DFT results

rhombohedral Ga7N2P5 (space group R3m) was studied in r2SCAN meta-GGA (remark: without LO-TO splitting), where its highest zone-center phonon equals 633 cm⁻¹. rhombohedral Ba3Bi2O8 (space group R-3m) was studied in r²SCAN+D3(BJ) (remark: without LO-TO splitting), where its highest zone-center phonon equals 690 cm⁻¹. Within DFT (PBEsol), cubic NbMo (space group Pm-3m) (remark: without LO-TO splitting) is found to have a highest zone-center phonon of 259 cm⁻¹. rock-salt InAs (space group Fm-3m) (-1.5% uniaxial strain along [110]) was studied in optB88-vdW (remark: without LO-TO splitting), where its highest zone-center phonon equals 112 cm⁻¹. In the lab, unstrained InAs (F-43m) shows a highest zone-centre phonon of 221.8 cm⁻¹ (polycrystal, 295 K, micro-Raman). hexagonal Ca2NI (space group P63/mmc) was studied in r2SCAN meta-GGA (remark: without LO-TO splitting), where its highest zone-center phonon equals 469 cm⁻¹. Within DFT (PBEsol), cubic Mg7In (space group Fm-3m) (remark: without LO-TO splitting) is found to have a highest zone-center phonon of 256 cm⁻¹. rhombohedral Cd4N2BrI (space group R-3m) was studied in PET-MAD-S 1.6 (machine-learned potential) (remark: without LO-TO splitting), where its highest zone-center phonon equals 373 cm⁻¹. Within SevenNet-0 (machine-learned potential), monoclinic Ge2BiSbSe5 (space group Cm) (+1% uniaxial strain along [100], other dimensions held) (remark: without LO-TO splitting) is found to have a highest zone-center phonon of 177 cm⁻¹. Within PET-MAD-S 1.6 (machine-learned potential), rhombohedral Zr2GeC (space group R-3m) (remark: without LO-TO splitting) is found to have a highest zone-center phonon of 573 cm⁻¹. tetragonal CsKH2Cl4 (space group I422) was studied in r2SCAN meta-GGA (remark: without LO-TO splitting), where its highest zone-center phonon equals 870 cm⁻¹. FeIr7 (space group Fm-3m) (at 15 GPa) was studied in HSE06 hybrid DFT (remark: not the ground state; without LO-TO splitting), where its highest zone-center phonon equals 239 cm⁻¹. Within DFT (PBEsol), triclinic CaBr3 (space group P-1) (on the lattice of SrBr3) (remark: without LO-TO splitting) is found to have a highest zone-center phonon of 208 cm⁻¹. monoclinic Pd3LiAg2O6 (space group P2/m) was studied in r2SCAN meta-GGA (remark: without LO-TO splitting), where its highest zone-center phonon equals 597 cm⁻¹. Hf3Ru2Au (space group P4/mmm) (on the lattice of Hf3Ru2Cu) was studied in MACE-MPA-0 (machine-learned potential) (remark: without LO-TO splitting), where its highest zone-center phonon equals 187 cm⁻¹. tetragonal ordered Hf0.75Ti0.25O2 (space group I-42m) was studied in r2SCAN meta-GGA (remark: without LO-TO splitting), where its highest zone-center phonon equals 755 cm⁻¹. Within r2SCAN meta-GGA, tetragonal aluminum niobate (AlNbO4) (space group I41md) (+0.75% shear strain between [001] and [100]) (remark: without LO-TO splitting) is found to have a highest zone-center phonon of 866 cm⁻¹.